DFT results

Ru7Rh2Ni intermetallic (P3m1, no. 156) (-3% equibiaxial strain in (0001)) was studied in r2SCAN, where its volume equals 13 Å³/atom.
NbW3S3Se5 (P3m1) (at 3 GPa) was studied in rev-vdW-DF2, where its volume equals 19 Å³/atom.
Within r2SCAN+SOC, CuTi4Al5 (P4/mmm) is found to have a volume of 15 Å³/atom.
the gallium aluminum nitride GaAl2N3 (Amm2, no. 38) was studied in PBEsol, where its volume equals 10 Å³/atom.
WRu3 intermetallic (Imm2, no. 44) was studied in PBEsol, where its volume equals 14 Å³/atom.
C2H6N10S2 (P-1, no. 2) was studied in rVV10, where its volume equals 11 Å³/atom.
Within PBEsol, Mg4Pd3Zn intermetallic (R-3m, no. 166) is found to have a volume of 16 Å³/atom.
Within PBEsol, V4W4Sn (Imm2) is found to have a volume of 15 Å³/atom.
Within PBE+U, the europium lead phosphide Eu5Pb2P6 (Pbam, no. 55) is found to have a volume of 27 Å³/atom.
C2Cl4N3P (Cmcm, no. 63) was studied in LDA, where its volume equals 18 Å³/atom.
the sodium copper indium selenide NaCuIn2Se4 (I-42m, no. 121) was studied in r2SCAN, where its volume equals 27 Å³/atom.
YCoZn4 intermetallic (F-43m, no. 216) (P = 5 GPa) was studied in r2SCAN, where its volume equals 15 Å³/atom.
Fe2Co9Pd (P3m1) was studied in MACE-MPA-0 (machine-learned potential), where its volume equals 12 Å³/atom.
Within r2SCAN, the titanium tantalum thallium carbide Ti3TaTl2C2 (P3m1, no. 156) (P = 4.5 GPa) is found to have a volume of 15 Å³/atom.
Within rev-vdW-DF2, the titanium nickel chloride TiNiCl6 (P-31m, no. 162) is found to have a volume of 23 Å³/atom.
Within r2SCAN, RuAl3 intermetallic (P63/mmc, no. 194) (+1% equibiaxial strain in (11-20)) is found to have a volume of 15 Å³/atom.
Within LDA, L12 FePt3 (remark: not the ground state) is found to have a volume of 14 Å³/atom. Experiment gives FePt3 (Pm-3m) a volume of 14.42 Å³/atom (diffraction).
V2Al intermetallic (Fmmm, no. 69) was studied in r2SCAN, where its volume equals 14 Å³/atom.
Within r2SCAN, As3BIn4Sb2 (R3m, no. 160) (+0.5% equibiaxial strain in (11-20)) is found to have a volume of 28 Å³/atom.
the platinum silicide Pt2Si3 (P63/mmc, no. 194) (+3% equibiaxial strain in (10-10)) was studied in PBEsol, where its volume equals 16 Å³/atom.
Within PBEsol, CaFeNiSi2 (I-4m2) (-2% biaxial strain in the (001) plane) is found to have a volume of 14 Å³/atom.
TiCo4Al3 intermetallic (I4/mmm, no. 139) was studied in r2SCAN+rVV10, where its volume equals 12 Å³/atom.
TaAsTe (Immm) was studied in r2SCAN, where its volume equals 21 Å³/atom.
Within PET-MAD-S 1.6 (machine-learned potential), BaYAs (I4/mmm) is found to have a volume of 31 Å³/atom.
Within PBEsol, WAu4 intermetallic (I4/mmm, no. 139) is found to have a volume of 17 Å³/atom.
AgGaSe2 (P42/m) was studied in LAK, where its volume equals 33 Å³/atom. Measurements on AgGaSe2 (I-42d) find a volume of 24.42 Å³/atom (diffraction).
Within PBEsol+U, OSeZn2 (P-4m2, no. 115) is found to have a volume of 15 Å³/atom.
Within optPBE-vdW, Hf2WTiO8 (C222) is found to have a volume of 13 Å³/atom.
Within rVV10, CSe2 (carbon diselenide) (Pbcn, no. 60) is found to have a volume of 29 Å³/atom.
Sb2Se2Te (R-3m, no. 166) (P = 0.5 GPa) was studied in rVV10, where its volume equals 30 Å³/atom. In experiments on Sb2Se2Te (R3m) at ambient pressure, the volume is 28.79 Å³/atom (diffraction).
Co3Al2 intermetallic (P4/mmm, no. 123) (+1.5% equibiaxial strain in (001)) was studied in MEAM (force field), where its volume equals 12 Å³/atom.
Within MACE-MPA-0 (machine-learned potential), Mg3Rh4Ga intermetallic (P4/mmm, no. 123) is found to have a volume of 15 Å³/atom.